Simulation summary

tetragonal AlScLa2S6 (P4/mmm, No. 123) by SevenNet-l3i5+D3(BJ) (machine-learned potential) (remark: without LO-TO splitting) -> highest Γ-point phonon frequency 518 cm-1
hexagonal Ba2CsPI2 (P-6m2, No. 187), under +1.12% shear between [0001] and [11-20] by MACE-MPA-0 (machine-learned potential) (remark: without LO-TO splitting) -> highest Γ-point phonon frequency 199 cm-1
monoclinic RuSnBa2O6 (C2/m, No. 12) by MACE-MPA-0 (machine-learned potential) (remark: without LO-TO splitting) -> highest Γ-point phonon frequency 565 cm-1
tetragonal perovskite lead titanium oxide by rev-vdW-DF2 (remark: without LO-TO splitting) -> highest Γ-point phonon frequency 644 cm-1; vs lab value: highest zone-centre phonon 626.8 cm⁻¹ (tetragonal perovskite, ceramic, 300 K, unpolarised Raman)
wurtzite AlAs (P63mc), on the lattice of GaAs by PET-MAD-S 1.6 (machine-learned potential) (remark: without LO-TO splitting) -> highest Γ-point phonon frequency 369 cm-1; vs lab value: unstrained AlAs (zinc blende, F-43m): highest zone-centre phonon 363 cm⁻¹ (Raman)
PbFBr (P4/nmm) by DFT-PBEsol (remark: without LO-TO splitting) -> highest Γ-point phonon frequency 263 cm-1
cubic GePb7 (P-43m, No. 215) by DFT-PBE (remark: without LO-TO splitting) -> highest Γ-point phonon frequency 151 cm-1
orthorhombic PdTiGe2 (Pmn2_1, No. 31) by PET-OMat-S (machine-learned potential) (remark: without LO-TO splitting) -> highest Γ-point phonon frequency 256 cm-1